Calculated properties

When SrTiO3 (R3m) is calculated with PBE, the volume per atom is 12.3 Å³/atom. Experimentally, SrTiO3 (Pm-3m) has a volume of 11.85 Å³/atom (diffraction). We ran PBE on Mn2Pd3Ag3 (I4mm) (-0.75% axial strain in the [001] direction) and found that its volume per atom is 16.1 Å³/atom. We ran MACE-MPA-0 (machine-learned potential) on SnGeSeTe (R3m) (+1% axial strain in the [0001] direction) and found that its volume per atom is 28.8 Å³/atom. We ran PBE on MoAl2 (P4/mmm) (under biaxial strain of +0.75% in the (001) plane) and found that its volume per atom is 19.4 Å³/atom. We ran PBEsol on SnGe5N8 (Pm) (under biaxial strain of +1.2% in the (001) plane) and found that its volume per atom is 13.2 Å³/atom. We ran PBE on Ru8GeSi7 (R3) and found that its volume per atom is 13.4 Å³/atom. When Ti2CuAl (Cmmm) (+2.4% axial strain in the [100] direction) is calculated with PBE, the volume per atom is 15.5 Å³/atom. We ran MACE-MPA-0 (machine-learned potential) on hcp Y (P63/mmc) and found that its volume per atom is 32.4 Å³/atom. When it is measured, the volume is 33.01 Å³/atom (diffraction). We ran LDA on Mg2SnSiAs4 (I-4) and found that its volume per atom is 24.9 Å³/atom. We ran PET-OMat-S (machine-learned potential) on ZrNiAl (P-62m) and found that its volume per atom is 16.0 Å³/atom. When Cd2MnO4 (Fmmm) (at 5 GPa) is calculated with MACE-MPA-0 (machine-learned potential), the volume per atom is 11.6 Å³/atom. We ran PBEsol on AgAuSn6Bi2 (C2) and found that its volume per atom is 26.0 Å³/atom. When MgGaAlSe4 (I-4) is calculated with PBEsol, the volume per atom is 25.0 Å³/atom. When TaNb5N6 (Pmm2) (+2% axial strain in the [100] direction) is calculated with PBE, the volume per atom is 11.0 Å³/atom. When MgZnSi2O6 (Cm) is calculated with PBEsol, the volume per atom is 9.8 Å³/atom. When HfVNiSi2 (I-4m2) is calculated with SevenNet-l3i5 (machine-learned potential), the volume per atom is 14.5 Å³/atom.